First-principles data

[GGA-PBE] β-cristobalite SiO₂ (Fd-3m), +1.2% [111] uniaxial strain: calculated min. direct gap = 5.299 eV [observed: unstrained SiO2 (P42/mnm): optical gap = 8.75 eV (single crystal, 290 K, optical absorption threshold)]
[GGA-PBEsol] SnWO5 (I4mm): mass density = 4.881 g/cm³, ⟨dNN⟩ = 1.854 angstrom, unit-cell edge length a = 5.288 angstrom, lattice parameter c = 9.307 angstrom, mean distance between the tin site and the 5 closest atoms = 1.987 angstrom